Simulation summary

Task: estimate the GGA-PBEsol result for NaBaCdSb (space group P42/mmc).
Answer: volume 30.9 Å3/atom

Q: What does r²SCAN give for Cu9Zn2Ge (space group P4/mmm)?
A: The volume is 12.1 Å3/atom.

Q: What does r²SCAN give for iron monosilicide (FeSi) (space group P21/c, #14)?
A: The volume is 10.8 Å3/atom.

Task: estimate the MACE-MPA-0 (machine-learned potential) result for ordered ZnS0.5Se0.5 (space group P-4m2, #115).
Answer: volume 21.9 Å3/atom

Task: estimate the GGA-PBEsol result for BaSr2RuSb2O6 (space group P3m1).
Answer: volume 15.6 Å3/atom

Q: What does DFT-LDA give for AlBN2 (space group P3m1, #156) ((0001) biaxial strain, ε = +0.75%)?
A: The volume is 8.1 Å3/atom.

Task: estimate the PET-MAD-S 1.6 (machine-learned potential) result for stannite-type Cu2HgSiTe4 (uniaxial [100] strain of +1%).
Answer: volume 28.2 Å3/atom

Task: estimate the GGA-PBEsol result for Ga2Al4P5As (space group Cm, #8) ((001) biaxial strain, ε = +3%).
Answer: volume 21.5 Å3/atom

Q: What does GGA-PBEsol give for CaTiP2O8 (space group C2/m, #12) ((100) biaxial strain, ε = +3.6%)?
A: The volume is 12.8 Å3/atom.

Q: What does r²SCAN+rVV10 give for C6Cl4O2 (space group P21/c, #14)?
A: The volume is 16.3 Å3/atom.
In experiments on C6Cl4O2 (P21/c), the volume is 16.71 Å³/atom (123 K, diffraction).

Task: estimate the optB88-vdW result for O (space group Cmme).
Answer: volume 11.7 Å3/atom

Task: estimate the HSE06+D3 result for zinc thiogallate (ZnGa2S4) (space group P-3m1, #164).
Answer: volume 20.6 Å3/atom

Task: estimate the GGA-PBEsol result for ordered Mo0.5W0.5SiC2 (space group P3m1, #156).
Answer: volume 11.4 Å3/atom

Task: estimate the HSE06+D3 result for C4H5N3O2 (space group P1, #1) (at 6 gigapascals).
Answer: volume 7.7 Å3/atom
As measured, C4H5N3O2 (P1) at ambient pressure has a volume of 9.69 Å³/atom (105 K, diffraction).

Q: What does r²SCAN give for TiPdNiAl (space group P-6m2) (-2% biaxial strain in the (10-10) plane)?
A: The volume is 14.1 Å3/atom.

Q: What does r²SCAN+rVV10 give for CdSeO4 (space group Cmcm)?
A: The volume is 13.9 Å3/atom.

Task: estimate the PET-OMat-S+D3(BJ) (machine-learned potential) result for C20H10N4S2 (space group P-1, #2) (at 3 gigapascals).
Answer: volume 9.5 Å3/atom

Q: What does HISS give for germanium selenide (GeSe) (space group P63/mmc, #194) ((10-10) biaxial strain, ε = +2.4%)?
A: The volume is 23.0 Å3/atom.
Experiment gives unstrained GeSe (Pnma) a volume of 22.91 Å³/atom (diffraction).

Task: estimate the r²SCAN result for NaLaIn2I6 (space group R3).
Answer: volume 45.4 Å3/atom

Q: What does rigid-ion Morse (force field) give for Ba3NiO4 (space group R-3c) (-0.5% biaxial strain in the (0001) plane)?
A: The volume is 18.8 Å3/atom.

Task: estimate the GGA-PBEsol result for ordered Zr0.5Ti0.5TaSi2Ge2 (space group Pmm2, #25).
Answer: volume 16.3 Å3/atom

Task: estimate the DFT-LDA result for BaIn6Al2 (space group P4/mmm, #123).
Answer: volume 25.0 Å3/atom

Q: What does r²SCAN+rVV10 give for Ti2AlO (space group P63/mmc)?
A: The volume is 12.7 Å3/atom.

Task: estimate the GGA-PBEsol result for TiPt8 (space group I4/mmm, #139).
Answer: volume 14.9 Å3/atom
In the lab, it shows a volume of 14.96 Å³/atom (diffraction).

Task: estimate the SevenNet-l3i5 (machine-learned potential) result for LuBiO2 (space group R-3m, #166) (uniaxial [0001] strain of -1.5%).
Answer: volume 17.3 Å3/atom

Task: estimate the HSE result for Pb4SnSe2Te3 (space group R3m, #160) (at 4 gigapascals).
Answer: volume 29.6 Å3/atom

Q: What does GGA-PBEsol give for PbSi5Ge6 (space group P3m1, #156)?
A: The volume is 22.6 Å3/atom.

Q: What does GGA-PBEsol give for ordered PbHf0.5Zr0.5O3 (space group Fm-3m, #225)?
A: The volume is 14.1 Å3/atom.

Q: What does DFT-LDA give for LaZn (space group Pm-3m)?
A: The volume is 24.2 Å3/atom.
When LaZn (Pm-3m) is measured, the volume is 26.37 Å³/atom (diffraction).

Q: What does CHGNet 0.3.0 (machine-learned potential) give for SnSi2O6 (space group C222, #21) ((001) biaxial strain, ε = -1.2%)?
A: The volume is 16.8 Å3/atom.

Q: What does SOGGA give for LaIr2Zn2 (space group I4/mmm, #139)?
A: The volume is 17.9 Å3/atom.

Task: estimate the MACE-MPA-0+D3(BJ) (machine-learned potential) result for cubic sodium tantalate (space group Pm-3m, #221).
Answer: volume 12.5 Å3/atom
Measurements on it find a volume of 12.15 Å³/atom (diffraction).